formula & space group & system & method & remark & result & measured \\
\hline
CdIn3 & No. 194 & (0001) slab, 13.5 Å film & PET-OMat-S (machine-learned potential) & - & surface energy 0.2 J/m2 & - \\
ordered Sn0.25Si0.75 & No. 115 & neutral silicon vacancy (next to 4 Si), 32-atom cell, Si-rich & DFT (PBE) & doubtful & formation energy 3.2 eV & - \\
ordered In0.4Ga0.6Sb & No. 44 & - & MACE-MPA-0 (machine-learned potential) & without LO-TO splitting & highest zone-center phonon 196 cm-1 & - \\
ordered GaTe0.5Se0.5 & - & atomically thin sheet & DFT (PBE) & - & highest zone-centre vibration of the computed cell 278.3 cm⁻¹ & - \\
ReFe3 & - & (0001)-oriented slab, about 10 Å thick ({0001} on the underlying hexagonal axes), with Ir for the outermost Fe & DFT (PBEsol) & doubtful & mean distance to the nearest neighbour 2.463 Å; height between the outermost atoms 8.319 Å; distance from a replaced site to the nearest atom of the rest of the film 2.525 Å & - \\
NbWS3Se & C2/m & sheet, 2 layers & PBE+D3(BJ) & - & mean distance to the nearest neighbour 2.445 Å; height between the outermost atoms 9.369 Å; mean spacing of the layers 6.211 Å & - \\
PbSnO2 & No. 129 & atomically thin sheet, 2 layers & PBE0@PBE & - & calculated band gap 3.2 eV & - \\
PtSTe & P3m1 & sheet, 2 layers & DFT (PBE) & doubtful & work function 4.0 eV & - \\
TaNbN & No. 157 & sulfur on the nitrogen site (site 1 of 2), 1 in 9 & rSCAN & doubtful: it includes the strain energy of another functional's geometry & substitution energy 3.0 eV & - \\
GaS & - & neutral sulfur on the gallium site in a sheet, 36-atom cell & DFT (PBE) & - & largest spin moment on one atom 0.274 μB & - \\
SnO2 & P3221 & (0001) surface, 10.4 Å film & DFT (r2SCAN) & - & mean distance to the nearest neighbour 1.936 Å; distance between the film's outermost nuclei 8.133 Å; shortest distance between two atoms 1.913 Å & - \\
ZnFe2O4 & No. 141 & - & DFT (PBEsol) & - & largest spin moment on one atom 3.728 μB & ZnFe2O4 (Fd-3m): ordered moment = 4 μB (for Fe, 4.2 K) \\
GaNbC2 & No. 186 & neutral carbon vacancy (next to 1 Ga and 3 Nb), 32-atom cell & HSE03 & - & net spin moment of the cell 0.000 μB; largest spin moment on one atom 0.000 μB & - \\
Li2BiNbO6 & No. 148 & (11-20) slab, 7.9 Å film & SevenNet-l3i5 (machine-learned potential) & - & surface energy 0.9 J/m2 & - \\
CsCl-type AuMg & - & (1 1 0) slab, 13.8 Å film & PBE+D3 & - & density of states within about 0.2 eV of the Fermi level 0.287 states/eV per atom & - \\
A15 Nb3Sn & Pm-3n & - & DFT (PBEsol) & - & formation energy -0.2 eV/atom & NbSn0.3333 (alloy, Pm-3n): formation enthalpy = -21.59 kJ/mol (298 K, Knudsen effusion mass spectrometry at high temperature) \\